Computed values

AcCuCl4 (I41/a) | r2SCAN+rVV10 | m_e* (∥ ab) 0.91 mₑ | c-axis electron effective mass 2.8 mₑ
W2Rh3Ir3 (P-6m2, hexagonal) | r2SCAN | intensity reflection coefficient at 450 nm 63 % | intensity reflection coefficient at 550 nm 62 % | intensity reflection coefficient at 633 nm 59 % | intensity reflection coefficient at 650 nm 58 %
ordered CaPd2Ge1.5Si0.5 (P-4m2, tetragonal) | r2SCAN | electric field gradient V_zz at Ca 0.63 ×10²¹ V/m² | (V_xx − V_yy)/V_zz at the Ca site 0.27 | magnitude of e²qQ/h at the Ca site 0.619 MHz | position of the highest-frequency peak in the calcium NQR spectrum 0.132 MHz | electric field gradient V_zz at Si -3.60 ×10²¹ V/m² | (V_xx − V_yy)/V_zz at the Si site 0.00
YOF (Pnma) | r2SCAN | electron density-of-states effective mass 0.57 mₑ | CB effective density of states at room temperature 1.1e+19 cm^-3 | energy difference between the first and second conduction bands 0.45 eV | effective hole mass 2.3 mₑ | valence-band density-of-states effective mass 4.3 mₑ | effective density of states in the valence band at room temperature 2.2e+20 cm^-3
YAu2 (Cmcm) | r2SCAN | imaginary part of the dielectric constant due to interband transitions at 3 eV 5.3 | imaginary part of the dielectric constant due to interband transitions at 5 eV 7.7
Y4Pd2InGe4 (C2/m) | r2SCAN | avg. Bader charge (Y) 1.64 e | avg. Bader charge (Pd) -0.84 e | avg. Bader charge (In) -0.48 e | avg. Bader charge (Ge) -1.10 e
C14H15IO4S (P-1, triclinic) | r2SCAN+rVV10 | d_NN(C–H) 1.08 Å | d_NN(C–O) 1.21 Å | shortest C–C bond length 1.36 Å | d_NN(O–S) 1.50 Å | d_NN(C–I) 2.10 Å
ZnIn2Te3S (P1, triclinic) | r2SCAN+rVV10 | calculated change in the smallest direct energy gap per unit volumetric strain -1.59 eV | K 32.2 GPa
AcPtAl2Ge (I4mm, tetragonal) | r2SCAN | number of 3p electrons per aluminum atom in filled states 2.0 | DOS-weighted average of E − E_F over occupied Al 3p states -3.78 eV | number of 4s electrons per germanium atom in filled states 1.3 | DOS-weighted average of E − E_F over occupied Ge 4s states -8.71 eV | number of 4p electrons per germanium atom in filled states 2.9 | DOS-weighted average of E − E_F over occupied Ge 4p states -3.08 eV
Sr2CePaN4 (P2/m) | r2SCAN | net spin moment 0.11 μB per atom
LaZnSb (P3m1, trigonal) | r2SCAN+rVV10 | position of the reflectivity dip 450 nm | reflectivity at the dip wavelength 41 %
HfNiPt6 (P4/mmm) | r2SCAN | electronic density of states N(E_F) with SO coupling 0.95 per eV per atom | SOC-corrected cohesive energy 5.78 eV atom⁻¹
C16H10Cu3N7S3 (P1, triclinic) | r2SCAN+rVV10 | volume per atom 12.0 Å³/atom; vs measured: volume = 12.88 Å³/atom (293 K, diffraction)
MgAgAu4 (C2/m, monoclinic) | r2SCAN | CIELAB lightness L* 90 | CIELAB red-green coordinate a* -4 | b* value 23 | chroma (C*_ab) 24
PdGeF6 (R-3, rhombohedral) | r2SCAN | hole effective mass m_h* in the (001) plane 28 mₑ | m_h* along c 11 mₑ
BaPt2Zn3 (C2/m, monoclinic) | r2SCAN | imaginary part of the dielectric constant due to interband transitions at 0.5 eV 67 | imaginary part of the dielectric constant due to interband transitions at 0.75 eV 54 | imaginary part of the dielectric constant due to interband transitions at 1 eV 42 | imaginary part of the dielectric constant due to interband transitions at 1.25 eV 35 | imaginary part of the dielectric constant due to interband transitions at 1.5 eV 22 | imaginary part of the dielectric constant due to interband transitions at 2 eV 13
trirutile cobalt(II) tantalate | r2SCAN+U | rigidity modulus 90.9 GPa | E-modulus 238 GPa | Poisson's ratio 0.31 | crystal density 8.31 g/cm3 | K 205 GPa | universal elastic anisotropy index 1.3
AuIn6Bi2 (P2/m, monoclinic) | r2SCAN+rVV10 | volume per atom 28.6 Å³/atom
CsVP2O7 (P21/c) | r2SCAN+U shifted to the HSE06 gap | photon energy hν at the 1 per micron onset of direct absorption 3.12 eV | calculated absorption threshold measured from the band-gap energy 0.08 eV | photon energy hν at the 10 per micron onset of direct absorption 5.06 eV | linear absorption coefficient (direct transitions, 589 nm) 0.00 per μm | ideal solar cell efficiency for a 0.5 μm thick absorber with direct absorption only 2.7 %
Fe7CoN2 (Fm-3m) | r2SCAN+SOC | net spin magnetization 2.23 T
Sc4Ni2Ga5 (P2/m, monoclinic) | r2SCAN | maximum ρλ over the transport axes 27.1 ×10⁻¹⁶ Ω m²
Ag2AuGeSe4 (I-4, tetragonal) | r2SCAN+rVV10 | position of the reflectivity dip 500 nm | reflectivity at the dip wavelength 19 %
HfGeTe (P4/nmm, tetragonal) | r2SCAN | optical absorption per unit volume of a small spherical particle in water between 400 and 700 nm 8.8 μm²/μm³ | optical absorption per unit volume of a small spherical particle in water between 700 and 1350 nm 9.3 μm²/μm³
CaV3O6 (P4_2/nmc, tetragonal) | r2SCAN+U | volume per atom 10.4 Å³/atom
Hf2Pt (I4/mmm) | r2SCAN | imaginary part of the dielectric constant due to interband transitions at 3 eV 16 | imaginary part of the dielectric constant due to interband transitions at 5 eV 10
C3H2CuN7 (P2_1/c, monoclinic) | r2SCAN+rVV10 | d_NN(N–H) 1.05 Å | d_NN(C–H) 1.08 Å | shortest N–N bond length 1.32 Å | d_NN(C–N) 1.33 Å | d_NN(Cu–N) 1.97 Å
PbNb(PO4)2 (C2/m, monoclinic) | HSE06 | calculated minimum direct band gap 2.32 eV
GdPuSe2 (R-3m, rhombohedral) | r2SCAN+rVV10 | spontaneous magnetization 0.16 T | P(E_F) -61 %
K2Mn(OH)6 (R-3, rhombohedral) | r2SCAN+U | m_e* (∥ ab) 3.9 mₑ | c-axis electron effective mass 5.2 mₑ
Mg14ZnCrO16 (Pmmm, orthorhombic) | r2SCAN+U | rigidity modulus 120 GPa | E-modulus 291 GPa | Poisson's ratio 0.21 | crystal density 3.93 g/cm3 | K 167 GPa | universal elastic anisotropy index 0.27
Ca2Cu4AuAs3 (P-4m2, tetragonal) | r2SCAN | maximum ρλ over the transport axes 41.7 ×10⁻¹⁶ Ω m²
KInO (C2/m) | r2SCAN+rVV10 | electron effective mass m* 0.46 mₑ